Calculated properties

Task: estimate the PBEsol result for monoclinic Ba2SO5 (space group C2/m, monoclinic).
Answer: calculated band gap 3.36 eV

Task: estimate the r²SCAN result for monoclinic CsGeBrCl2 (space group Cm, monoclinic).
Answer: calculated band gap 1.69 eV

Task: estimate the RPBE+D3 result for the beta-Ga2O3(100) surface (film thickness 17.7 Å).
Answer: calculated band gap 2.56 eV
When bulk Ga2O3 (β, C2/m) is measured, the optical gap is 4.7 eV (single crystal, (100) face, UV transmission).

Task: estimate the PBE result for a (010) film of CaMgSi (about 9 Å thick, with Li for the outermost Mg).
Answer: calculated band gap 0.00 eV

Q: What does PBEsol give for the (0001) surface of InGaO3 (space group R-3) (9.5 Å film)?
A: The calculated band gap is 1.67 eV.
As measured, bulk InGaO3 (β-Ga2O3 type, C2/m) has a band gap of 3.3 eV (approximate).

Q: What does HSE06@PBE give for the orthorhombic ordered AlP0.6As0.4(010) surface (space group Imm2, orthorhombic) (film thickness 9.8 Å)?
A: The calculated band gap is 1.62 eV.

Task: estimate the r²SCAN result for the wurtzite AlSb(11-20) surface (film thickness 10.9 Å).
Answer: calculated band gap 1.37 eV
When bulk AlSb (zincblende, F-43m) is measured, the band gap is 1.63 eV.

Task: estimate the r2SCAN+rVV10 result for a nanosheet of rhombohedral CrSiTe3 (space group R-3, rhombohedral) (layer count 2).
Answer: calculated band gap 0.79 eV
Measurements on bulk CrSiTe3 (layered rhombohedral R-3) find a band gap of 0.4 eV (single crystal, 300 K, UV-visible absorption).

Q: What does HSE06 give for a nanosheet of rhombohedral SnSb2Se2Te2 (space group R3m, rhombohedral) (1 ML)?
A: The calculated band gap is 0.55 eV.

Q: What does PBE+SOC give for monoclinic MoReS4 (space group Pm, monoclinic)?
A: The calculated band gap is 0.00 eV.

Task: estimate the PBE result for monoclinic Rb2TeSe4 (space group C2/m, monoclinic).
Answer: calculated band gap 0.80 eV

Q: What does PBE give for the hexagonal CoCuSn(11-20) surface (space group P6_3/mmc, hexagonal) (film thickness 4.2 Å)?
A: The calculated band gap is 0.00 eV.

Q: What does PBEsol give for a (110) thin film of CaAu2Cd (thickness ≈ 7 Å)?
A: The calculated band gap is 0.00 eV.

Task: estimate the r²SCAN result for Sb2Te3 (space group Immm).
Answer: calculated band gap 0.00 eV
Measurements on Sb2Te3 (rhombohedral, R-3m) find a band gap of 0.3 eV.

Task: estimate the HSEsol result for HfTiO4 (space group I41/amd).
Answer: calculated band gap 5.20 eV
Experimentally, HfTiO4 (orthorhombic, Pbcn) has an optical gap of 3.42 eV (film, annealed, indirect allowed transition, XPS Hf:Ti 0.38:0.62, optical absorption).

Task: estimate the HSE06@PBE result for the tetragonal Cd2ZnS2Se(100) surface (space group I-4m2, tetragonal) (film thickness 4.1 Å).
Answer: calculated band gap 2.87 eV